Compound & Space group & Case & Method & Remark & Mean atomic volume [Å³/atom] & experiment \\
\hline
VF2 & P42/mnm & -0.5% biaxial strain in the (001) plane & PBE+U & - & 13.2 & unstrained VF2 (P42/mnm): volume 12.44 Å³/atom (diffraction) \\
Nb & Im-3m & - & r²SCAN & - & 18.0 & volume 18.56 Å³/atom (diffraction) \\
CuAu-I ordered In0.5Ga0.5As & - & +1.5% isotropic strain within the (001) plane & PBE+D3(BJ) & - & 26.3 & - \\
Hg2AsI & P3m1 & - & PET-MAD-S 1.6 (machine-learned potential) & - & 34.3 & - \\
AlB3As4 & Imm2 & - & GFN1-xTB (tight binding) & doubtful: it relaxed to a cell whose proportions differ from the given one's by over 8% & 16.7 & - \\
ZnSiO3 & Imm2 & - & SevenNet-l3i5+D3(BJ) (machine-learned potential) & - & 8.8 & ZnSiO3 (C2/c): volume 11.05 Å³/atom (diffraction) \\
GaAl2 & P-3m1 & - & GGA-PBEsol & - & 16.7 & - \\
Ba2TiSnO6 & P4/mmm & +1% isotropic strain within the (110) plane & rigid-ion Morse (force field) & - & 13.6 & - \\
PbSi3CGe3 & Pmm2 & - & GFN1-xTB (tight binding) & - & 21.4 & - \\
ordered W0.5Mo0.5 & Ama2 & - & PET-OMAD-S (machine-learned potential) & - & 15.7 & - \\
ScIn2GaN4 & P3m1 & - & GGA-PBE & - & 14.7 & - \\
Al8C3Si3 & Cm & - & MACE-MPA-0 (machine-learned potential) & - & 15.0 & - \\
PbCaHf2O6 & P4/mmm & at 1.5 GPa & GGA-PBE & - & 13.7 & - \\
sinoite (Si2N2O) & - & -2.4% isotropic strain within the (001) plane & PET-MAD-S 1.6 (machine-learned potential) & - & 11.4 & unstrained Si2N2O (Cmc21): volume 11.81 Å³/atom (diffraction) \\
AgCuSn & I4mm & P = 8 GPa & r²SCAN & - & 16.5 & - \\
LiFeN & P63mc & uniaxially strained by +1.5% along [0001] & GGA-PBEsol & - & 10.6 & - \\
BaTi2SnS6 & P4/mmm & - & PET-OMAD-S (machine-learned potential) & - & 21.0 & - \\
AlF3 & Pm-3m & -2% biaxial strain in the (001) plane & vdW-DF-cx & - & 11.6 & unstrained AlF3 (R-3c): volume 10.92 Å³/atom (diffraction) \\
Sn2Ge2SSe3 & Pm & - & rVV10 & - & 26.2 & - \\
Ga2Al3Sb2As3 & Cm & - & GGA-PBE & - & 26.1 & - \\
TiSi & Cmmm & - & GGA-PBE & - & 14.6 & - \\
moissanite-6H (SiC) & - & relaxed from P63mc polymorph 2 & GFN1-xTB (tight binding) & - & 11.3 & volume 10.36 Å³/atom (6-layer polytype, diffraction) \\
In2BSb3 & P-3m1 & - & revPBE+D3(BJ) & - & 23.0 & - \\
beta-Si3N4 & P63/m & started as P63/m & GGA-PBEsol & - & 10.5 & volume 10.39 Å³/atom (150 K, diffraction) \\